DFT results

With r2SCAN meta-GGA, we obtain for MoNiGe [P-6m2] a volume per atom of 13.4 Å³/atom.
With PET-OMat-S (machine-learned potential), we obtain for BaNiLiGa [R3m] a volume per atom of 23.1 Å³/atom.
With MACE-MPA-0 (machine-learned potential), we obtain for AgZr₂Sn [I4/mmm] a volume per atom of 21.0 Å³/atom.
With DFT (PBEsol), we obtain for ordered In₀.₇₅Al₀.₂₅Sb₀.₅As₀.₅ [R3m] (-1.2% biaxial strain in the (0001) plane) a volume per atom of 29.4 Å³/atom.
With rVV10, we obtain for WTlOBr₄ [C2/m] a volume per atom of 26.5 Å³/atom.
With TM, we obtain for ZrRh2Li [P4/mmm] a volume per atom of 14.8 Å³/atom.
With r²SCAN+D3(BJ), we obtain for In3As2 [R-3m] a volume per atom of 23.8 Å³/atom.
With r²SCAN+D3(BJ), we obtain for Cd₂Zn₄S₅Se [R3m] a volume per atom of 21.6 Å³/atom.
With r²SCAN+D4, we obtain for CaAl₄O₇ (calcium dialuminate) [C2/c] a volume per atom of 12.3 Å³/atom. Experimentally, it has a volume of 12.43 Å³/atom (diffraction).
With DFT (PBEsol), we obtain for Cs3F2I [P-3m1] a volume per atom of 33.7 Å³/atom.
With r²SCAN+D3(BJ), we obtain for SrGeN₂ [I4̄2d] a volume per atom of 14.1 Å³/atom.
Calculations on ordered BeSnP₀.₅As₁.₅ [C2] with HSE06 hybrid DFT yield a volume per atom of 21.5 Å³/atom.
Calculations on Hf₂W [I4/mmm] with rMS-RPBEl yield a volume per atom of 19.6 Å³/atom.
With optB88-vdW, we obtain for SrZnInGe₂ [Imm2] a volume per atom of 24.5 Å³/atom.
With MACE-MPA-0 (machine-learned potential), we obtain for W₂Al [I4/mcm] a volume per atom of 15.2 Å³/atom.
With PET-OMat-S (machine-learned potential), we obtain for Co₄CuAgAl₂ [Cmmm] (+1.5% biaxial strain in the (001) plane) a volume per atom of 12.6 Å³/atom.